First-principles data

Within r²SCAN+D3(BJ), TlLi2Sb in #225 is found to have a mean atomic volume of 21.1 Å^3/atom.
CaTl in R-3m was studied in PET-OMAD-S (machine-learned potential), where its mean atomic volume equals 28.0 Å^3/atom. In the lab, CaTl (Pm-3m) shows a volume of 28.47 Å³/atom (diffraction).